DFT results

orthorhombic CdHg4Se3STe (space group C2221, orthorhombic), +1% biaxial strain parallel to (010)
functional: PBEsol+D3(BJ)
calculated energy band gap: 0.00 eV

triclinic C10H7Sb3 (space group P-1, triclinic), under 3 GPa pressure
functional: PBEsol+D3
calculated energy band gap: 0.00 eV

hexagonal BCl3 (space group P63/m, hexagonal), under 8 GPa pressure
functional: PBEsol+D3
calculated energy band gap: 3.49 eV

orthorhombic Hf2TiNiSi4 (space group Pmm2, orthorhombic)
functional: HSE
calculated energy band gap: 0.00 eV

orthorhombic Lu2Cu2SrPbSe6 (space group Amm2, orthorhombic)
functional: r²SCAN
calculated energy band gap: 1.64 eV

monoclinic InAl5As5Sb (space group Cm, monoclinic)
functional: GW (G0W0 from HSE06)
calculated energy band gap: 1.83 eV

hexagonal Be3N2 (space group P63/mmc, hexagonal)
functional: GGA-PBEsol
calculated energy band gap: 3.20 eV
measured: Be3N2 (Ia-3): band gap 3.8 eV (film, ellipsometry)

monoclinic CaAg2GeS3Se (space group P21, monoclinic)
functional: B1WC
calculated energy band gap: 2.30 eV

tetragonal SnGe2SiSe8 (space group P-4, tetragonal)
functional: PBE0-1/3
calculated energy band gap: 3.54 eV

Sr3V2O8 (space group R-3m), -1.5% uniaxial strain along [1-100]
functional: HSE
calculated energy band gap: 5.23 eV
measured: unstrained Sr3V2O8 (R-3m): optical gap 3.75 eV (powder, diffuse reflectance edge)

TiP2O6F2 (space group P-3), at 1 GPa
functional: CAM-B3LYP
remark: doubtful: the step to a band edge, which was taken from another method's bands, may not hold here
calculated energy band gap: 7.75 eV

tetragonal Ti4RuFe3 (space group I4/mmm, tetragonal), -2.25% biaxial strain parallel to (001)
functional: LAK
calculated energy band gap: 0.00 eV

tetragonal YRhC (space group P42/mmc, tetragonal)
functional: r²SCAN
calculated energy band gap: 0.00 eV

trigonal Ga3AlAs4 (space group P3m1, trigonal)
functional: HSE
calculated energy band gap: 1.48 eV
measured: Ga0.75Al0.25As (alloy, F-43m): band gap 1.81 eV (film, 300 K, direct, reflectivity)

ReFe (space group Pmma)
functional: GGA-PBEsol
calculated energy band gap: 0.00 eV

trigonal PdNi6Co3Sn2 (space group P-3m1, trigonal)
functional: PBEsol+SOC
calculated energy band gap: 0.00 eV

rhombohedral TaGaO2 (space group R-3m, rhombohedral), at the lattice parameters of VGaO2
functional: HSE
calculated energy band gap: 0.00 eV

tetragonal PbZn4S3Te2 (space group I4/mmm, tetragonal)
functional: GGA-PBEsol
calculated energy band gap: 0.00 eV

AgCdGaTe3 (space group Cc)
functional: HSE
calculated energy band gap: 0.83 eV

orthorhombic C7H13Cl2N (space group P212121, orthorhombic), under 1 GPa pressure
functional: rVV10
calculated energy band gap: 4.73 eV

hexagonal RhCo3 (space group P-6m2, hexagonal), uniaxially strained by +0.5% along [0001]
functional: r2SCAN+rVV10
calculated energy band gap: 0.00 eV

orthorhombic Cu2InSn (space group Amm2, orthorhombic)
functional: r²SCAN
calculated energy band gap: 0.00 eV

rhombohedral Sb2Al5P4As3 (space group R3m, rhombohedral)
functional: r²SCAN
calculated energy band gap: 0.00 eV

triclinic FeGe2F6 (space group P-1, triclinic), -3% biaxial strain parallel to (001)
functional: optPBE-vdW
calculated energy band gap: 0.34 eV

Pt4CoRuCu8 (space group P2/m)
functional: SOGGA
calculated energy band gap: 0.00 eV

tetragonal Ba3SrMg4 (space group P4/mmm, tetragonal), uniaxially strained by +3% along [001]
functional: HSE12s
calculated energy band gap: 0.00 eV

triclinic As4SO7 (space group P-1, triclinic), under 4.5 GPa pressure
functional: r2SCAN+D3(BJ)
calculated energy band gap: 2.93 eV

tetragonal MoCo4Ga3 (space group P4/mmm, tetragonal)
functional: OFR2
calculated energy band gap: 0.00 eV

tetragonal W5Mn3 (space group P4/mmm, tetragonal)
functional: vdW-DF-C09
calculated energy band gap: 0.00 eV

orthorhombic Ba2SrY3Ag3Sn3 (space group Imm2, orthorhombic), +2% (100) biaxial strain, out-of-plane dimension fixed
functional: HSE
calculated energy band gap: 0.00 eV

hexagonal Mg6MnAs2 (space group P-62m, hexagonal), P-62m-ordered, unlike-pair fraction 50%
functional: r2SCAN+SOC
calculated energy band gap: 0.00 eV

trigonal CdSnSeTe (space group P3m1, trigonal)
functional: HSEsol
calculated energy band gap: 0.00 eV